compound  symmetry  case  method  result  expt.
xenotime-type ScPO4  -  under biaxial strain of +1% in the (001) plane  DFT (LDA)  volume 10.2 Å³/atom  unstrained ScPO4 (I41/amd): volume = 10.43 Å³/atom (diffraction)
RuSi2  Fm-3m  on the lattice of NiSi2  DFT-PBEsol  density of states within about 0.2 eV of the Fermi level 0.610 states/eV per atom; mean Fermi velocity 6.447 10⁵ m/s; elastic constant C11 292.1 GPa; elastic constant C12 324.2 GPa; elastic constant C44 -30.48 GPa  -